isoferroplatinum (Pt₃Fe) by HSE12 (remark: not the ground state) → volume per atom 14.7 Å³/atom; vs measured: volume 14.42 Å³/atom (diffraction)
KSc2NbO6 in C2/m by DFT-HSE06 → computed band gap 4.89 eV
Be₄PbSSe₄ in No. 119, on the lattice of CdBe4SSe4 by DFT-PBEsol (remark: without LO-TO splitting) → top zone-centre optical mode 596 cm^-1
InBiS₃ in No. 36 by SCAN+rVV10 → volume per atom 26.6 Å³/atom